Q: What does r2SCAN meta-GGA give for K3Tl(SeO3)2 in P-3?
A: The nearest neighbours (Se–O) is 1.70 Å, the nearest neighbours (K–O) is 2.75 Å and the nearest neighbours (Tl–O) is 2.76 Å.

Task: estimate the r2SCAN+U result for RbGaUCl6 in P-31c.
Answer: nearest neighbours (U–Cl) 2.64 Å, nearest neighbours (Ga–Cl) 2.99 Å and nearest neighbours (Rb–Cl) 3.32 Å

Task: estimate the r2SCAN + SOC result for Rb3La2YSe6 in C2/m.
Answer: r2SCAN gap with the coupling 2.40 eV

Q: What does r2SCAN+U give for LaCoRuO6 in P312?
A: The electrons per atom (filled shells, La 5d) is 1.0, the band centre from the Fermi level (filled shells, La 5d) is -3.77 eV, the electrons per atom (filled shells, La 4f) is 0.2, the band centre from the Fermi level (filled shells, La 4f) is -2.60 eV, the electrons per atom (filled shells, Co 3d) is 7.1 and the band centre from the Fermi level (filled shells, Co 3d) is -2.68 eV.

Task: estimate the r2SCAN meta-GGA result for LaRhCuGaSn in P4/nmm.
Answer: electrons per atom (filled shells, Sn 5s) 1.4, band centre from the Fermi level (filled shells, Sn 5s) -7.62 eV, electrons per atom (filled shells, Sn 5p) 3.0 and band centre from the Fermi level (filled shells, Sn 5p) -2.49 eV

Q: What does r2SCAN meta-GGA give for Ca5Ni4 in C2/m?
A: The volume is 23 Å³/atom.

Q: What does r2SCAN meta-GGA give for LiMgPdSn-type VCoRuSi?
A: The magnetisation is 0.48 T and the spin polarisation at Fermi level is 99 %.

Task: estimate the r2SCAN meta-GGA result for YIn in Cmcm.
Answer: absorption of a small sphere in water (400 to 700 nm) 20 μm²/μm³ and absorption of a small sphere in water (700 to 1350 nm) 7.6 μm²/μm³

Q: What does r2SCAN+rVV10 give for Y3In3HfSe8 in R-3m?
A: The calculated band gap is 0.3 eV.

Q: What does r2SCAN+rVV10 give for Ni5RhTe12 in C2/m?
A: The states at the Fermi level per eV per atom of its element (Ni 3d) is 0.43, the states at the Fermi level per eV per atom of its element (Rh 4d) is 0.26, the states at the Fermi level per eV per atom of its element (Te 5s) is 0.016 and the states at the Fermi level per eV per atom of its element (Te 5p) is 0.44.

Task: estimate the r2SCAN meta-GGA result for MgTi2Pt3 in P4/mmm.
Answer: electrons per atom (filled shells, Ti 3d) 2.8, band centre from the Fermi level (filled shells, Ti 3d) -2.27 eV, electrons per atom (filled shells, Pt 5d) 9.0 and band centre from the Fermi level (filled shells, Pt 5d) -4.00 eV

Q: What does r2SCAN meta-GGA give for LiNb7O12 in P2_1/c?
A: The distance to the next valence band of its spin is 0.00 eV.

Task: estimate the r2SCAN meta-GGA result for Sr2MgNpO6 in P2_1/c.
Answer: volume 14 Å³/atom

Task: estimate the r2SCAN meta-GGA result for Y2TiInN in P4/mmm.
Answer: colour CIELAB (L*) 74, colour CIELAB (a*) 3, colour CIELAB (b*) 2 and colour CIELAB (C*) 3

Task: estimate the r2SCAN meta-GGA result for V4SiTe4S4 in F-43m.
Answer: shear modulus 30.8 GPa, Young's modulus 74.0 GPa, Poisson ratio 0.20, density 4.72 g/cm³, hydrostatic bulk modulus 41.5 GPa and universal anisotropy index 0.33

Q: What does r2SCAN+U give for K3Ni2Cl7 in I4/mmm?
A: The energy above hull is 21 meV/atom and the density is 2.75 g/cm³.

Q: What does r2SCAN meta-GGA give for La3RhGa in C2/m?
A: The states at the Fermi level per eV per atom of its element (La 5d) is 0.79, the states at the Fermi level per eV per atom of its element (La 4f) is 0.10, the states at the Fermi level per eV per atom of its element (Rh 4d) is 0.20, the states at the Fermi level per eV per atom of its element (Ga 4s) is 0.039 and the states at the Fermi level per eV per atom of its element (Ga 4p) is 0.36.

Q: What does r2SCAN meta-GGA give for LaRh2GeSi in I4mm?
A: The permittivity at 633 nm (ε1) is 1.8 and the permittivity at 633 nm (ε2) is 16.

Q: What does r2SCAN meta-GGA give for Sc4InC2Bi in P-6m2?
A: The plasma frequency is 4.13 eV, the rms Fermi velocity is 5.54 ×10⁵ m/s, the resistivity times mean free path is 21.5 ×10⁻¹⁶ Ω m², the lowest plasma frequency is 0.46 eV, the highest plasma frequency is 5.05 eV and the resistivity times mean free path along best axis is 14.6 ×10⁻¹⁶ Ω m².

Q: What does r2SCAN+rVV10 give for Cs2La2PaS6 in C2/m?
A: The sizes of spin moments (with spin-orbit coupling, Pa) is 0.81 μB and the net spin moment (with spin-orbit coupling) is 0.93 μB per formula unit.

Q: What does r2SCAN meta-GGA give for CaThSi2O7 in C2?
A: The mean Bader charge (Ca) is 1.64 e, the mean Bader charge (Th) is 2.85 e, the mean Bader charge (Si) is 3.33 e and the mean Bader charge (O) is -1.59 e.

Q: What does r2SCAN+rVV10 give for KCuP2Se5 in P2_1/c?
A: The volume is 25 Å³/atom.

Q: What does r2SCAN meta-GGA give for LaTiNbO6 in P-31c?
A: The electron mass (in the ab plane) is 5.8 m_e and the electron mass (along c) is 6.2 m_e.

Q: What does r2SCAN meta-GGA give for La5YAg6 in Cmmm?
A: The resistivity times mean free path along worst axis is 17.0 ×10⁻¹⁶ Ω m².

Experimentally, BeS (F-43m) has a bulk modulus of 105 GPa.
Q: What does r2SCAN meta-GGA give for BeS in P6_3mc?
A: The gap slope with pressure is -22.0 meV/GPa, the calculated gap slope with log volume is 2.14 eV, the calculated least direct gap slope with log volume is 0.70 eV and the hydrostatic bulk modulus is 97.4 GPa.

Q: What does r2SCAN meta-GGA give for SrPtGa in P63/mmc?
A: The interband ε2 (0.5 eV) is 58, the interband ε2 (0.75 eV) is 17, the interband ε2 (1 eV) is 7.2, the interband ε2 (1.25 eV) is 4.6, the interband ε2 (1.5 eV) is 8.4 and the interband ε2 (2 eV) is 11.

Q: What does r2SCAN+rVV10 give for Ca6AuSb2 in P-62m?
A: The absorption of a small sphere in water (400 to 700 nm) is 19 μm²/μm³ and the absorption of a small sphere in water (700 to 1350 nm) is 7.7 μm²/μm³.

Q: What does r2SCAN meta-GGA give for Nb2BP in P63/mmc?
A: The quadrupole coupling size (B) is 0.121 MHz, the highest NQR line (B) is 0.060 MHz, the field gradient Vzz (P) is -1.26 ×10²¹ V/m² and the field gradient's asymmetry (P) is 0.00.

Experiment gives Cu3Zn(OH)6Cl2 (R-3m) a volume of 10.49 Å³/atom (150 K, diffraction).
Q: What does r2SCAN+rVV10 give for Cu3Zn(OH)6Cl2 in P-3m1?
A: The volume is 11 Å³/atom.

Task: estimate the r2SCAN+rVV10 result for Cs2AmCl6 in I4/mmm.
Answer: mean Bader basin volume (Cs) 36.9 Å³, mean Bader basin volume (Am) 17.4 Å³ and mean Bader basin volume (Cl) 32.2 Å³

Q: What does r2SCAN meta-GGA give for CaGa2Se2S2 in Cccm?
A: The elastic constant (C11) is 120 GPa, the elastic constant (C12) is 19.9 GPa, the elastic constant (C13) is 16.9 GPa, the elastic constant (C22) is 63.1 GPa, the elastic constant (C23) is 17.4 GPa and the elastic constant (C33) is 70.3 GPa.

Task: estimate the r2SCAN meta-GGA result for Li2NiH6 in Fm-3m.
Answer: energy above hull 8 meV/atom, cohesive energy 2.68 eV/atom and density 2.02 g/cm³